{"formula": "AlHfZn", "sg": "No. 74", "xc": "r2SCAN meta-GGA", "atomic volume [A^3/atom]": 16.5}
{"formula": "phenacite-type GeO4Zn2", "xc": "r2SCAN meta-GGA", "atomic volume [A^3/atom]": 13.3, "experiment": "volume = 13.41 Å³/atom (diffraction)"}
{"formula": "Sr2FeUO6", "sg": "P21/c", "xc": "r²SCAN+U", "atomic volume [A^3/atom]": 14.1}
{"formula": "Cu4HgNd", "sg": "No. 216", "xc": "r2SCAN meta-GGA", "atomic volume [A^3/atom]": 15.9}